Within DFT-PBEsol, LaSrO₄ in Cm, monoclinic is found to have a calculated E_gap of 0.00 eV.
Within HSE06+D3(BJ), SiP in R3m is found to have a calculated E_gap of 0.43 eV. In the lab, SiP (Cmc21) shows a band gap of 1.71 eV.
InLuSe₂ in R3m, rhombohedral (under biaxial strain of +1% in the (0001) plane, other dimensions fixed) was studied in hybrid DFT (HSE06), where its calculated E_gap equals 1.16 eV.
Cu₃Ta in P4/mmm, tetragonal (at the lattice parameters of FeCu₃) was studied in hybrid DFT (HSE06), where its calculated E_gap equals 0.00 eV.
Hg₃La₂Ba in P4/mmm, tetragonal (at the lattice parameters of CaLa₂Hg₃) was studied in DFT (r2SCAN), where its calculated E_gap equals 0.00 eV.
lithium strontium orthosilicate in I4̄2m, tetragonal was studied in hybrid DFT (HSE06), where its calculated E_gap equals 6.95 eV.
CuPt-ordered GaAlAs2 in R3m was studied in LAK, where its calculated E_gap equals 0.81 eV.
In₅RuY in P4/mmm, tetragonal was studied in HISS+SOC, where its calculated E_gap equals 0.00 eV.
Within revPBE0, MgCaGe in Pnma, orthorhombic is found to have a calculated E_gap of 0.92 eV.
Ti₅Si in Cmmm, orthorhombic was studied in HISS, where its calculated E_gap equals 0.00 eV.
Within TASK, ordered BaSe₀.₅Te₀.₅ in R3̄m, rhombohedral is found to have a calculated E_gap of 2.92 eV.
Within r²SCAN+SOC, PtPdK₄H₄ in Cmmm, orthorhombic is found to have a calculated E_gap of 1.10 eV.
Within DFT-PBEsol, Al6P5As in P-4m2 is found to have a calculated E_gap of 1.30 eV.
HgCs₂SiSe₄ in I4̄, tetragonal was studied in hybrid DFT (HSE06), where its calculated E_gap equals 2.40 eV.
NbTaK₂O₆ in Imm2, orthorhombic (under biaxial strain of +2% in the (010) plane) was studied in rev-vdW-DF2, where its calculated E_gap equals 2.42 eV. In the lab, unstrained KTa0.5Nb0.5O3 (alloy) shows a band gap of 3.6 eV.
Within HISS, Al₃ZnBa in I4mm, tetragonal is found to have a calculated E_gap of 0.00 eV.